Simulation summary

We ran r²SCAN+rVV10 on the CoPS(010) surface [P21/c] (5.3 Å thick) and found that its electron affinity is 4.9 eV.
We ran r²SCAN+rVV10 on a neutral Va(O) center (next to 3 Pt) in a sheet of MnPt3O8 (36-atom host supercell) (remark: not the ground state) and found that its electron affinity is 6.1 eV.
When the Cs2Cu2SSe(010) surface [Amm2] (5.4 Å thick) is calculated with HSE06, the electron affinity is 0.7 eV.
When the Cd2ZnS2Te(010) surface [Cm] (6.2 Å thick) is calculated with r2SCAN, the electron affinity is 3.7 eV.
We ran LDA on the RbIrTe2(11-20) surface [R-3m] (10.3 Å thick) and found that its electron affinity is 3.4 eV.
We ran HSE06+D3(BJ) on a two-dimensional (2D) nanosheet of InSbO3 [R-3] (1-layer) and found that its electron affinity is 1.8 eV.
When a neutral Va(S) center (site 2 of 3) in a sheet of Bi5SbS3Te6 (30-atom host supercell) is calculated with PBEsol (remark: doubtful), the electron affinity is 4.4 eV.
We ran PBEsol on the ordered In0.6Ga0.4Sb(100) surface [I-4m2] (4.5 Å thick) and found that its electron affinity is 4.1 eV.
We ran r²SCAN+D3(BJ) on a sheet of HfNAt and found that its electron affinity is 3.7 eV.
When a sheet of Ga2SeS [P-3m1] (2 layers) is calculated with HSE06@PBE, the electron affinity is 3.6 eV.
When the Y2Se3(10-11) surface [R-3c] (8.8 Å thick) is calculated with PBEsol, the electron affinity is 4.5 eV.
We ran HSE06 on a two-dimensional (2D) nanosheet of GeSe [R-3m] (3-layer stack) (remark: doubtful) and found that its electron affinity is 3.3 eV. When GeSe (Pnma) is measured, the electron affinity is 4.27 eV (ionisation energy less the band gap).
We ran TASK on the Sr2CaP4(010) surface [Fdd2] (12.8 Å thick) and found that its electron affinity is 1.6 eV.
We ran BEEF-vdW on the (101) surface of SrGaAlSe4 [P4/nbm] (4.8 Å film) and found that its electron affinity is 3.6 eV.
We ran r2SCAN on the ordered CdS0.6Se0.4(010) surface [Cm] (6.3 Å thick) and found that its electron affinity is 4.0 eV.
When the (100) surface of Tl2HgGeTe4 [I-42m] (4.2 Å film) is calculated with HISS, the electron affinity is 4.3 eV.